Simulation summary

LDA predicts that InGaAsSb in R3m has an atomic volume of 28 Å3/atom.
LDA predicts that Ga6Se7 in P21/m has an atomic volume of 21 Å3/atom.
r²SCAN gives 10H-SiC in P3m1 an atomic volume of 10 Å3/atom. When SiC (P3m1) is measured, the volume is 10.34 Å³/atom (diffraction).
EAM (force field) gives CoAgNi in P3m1 (uniaxially strained by -2.25% along [0001]) an atomic volume of 13 Å3/atom.
PET-OMAD-S (machine-learned potential) predicts that NiTa2 in Fm-3m (+1.6% uniaxial strain along [001]) has an atomic volume of 17 Å3/atom. As measured, unstrained NiTa2 (I4/mcm) has a volume of 15.55 Å³/atom (diffraction).
GFN1-xTB (tight binding) gives AlB3N2As2 in Cm an atomic volume of 11 Å3/atom.
spline MEAM (force field) predicts that bcc Ta (at a pressure of 5 GPa) has an atomic volume of 18 Å3/atom. In experiments on Ta (Im-3m) at ambient pressure, the volume is 18.06 Å³/atom (diffraction).
PBEsol predicts that Mg2Ni3Ga in R-3m (+4.5% uniaxial strain along [1-100]) has an atomic volume of 14 Å3/atom.
PBEsol predicts that CSi₃O₈ in Cmmm has an atomic volume of 8 Å3/atom.
PBE predicts that ordered Sn₀.₅Ge₀.₅ in P6₃/mmc has an atomic volume of 25 Å3/atom.
PBEsol gives rock salt TiN an atomic volume of 9 Å3/atom. Experimentally, TiN (Fm-3m) has a volume of 9.49 Å³/atom (diffraction).
AM05 predicts that In₂ScAlN₄ in Cm (uniaxially strained by -1% along [100]) has an atomic volume of 14 Å3/atom.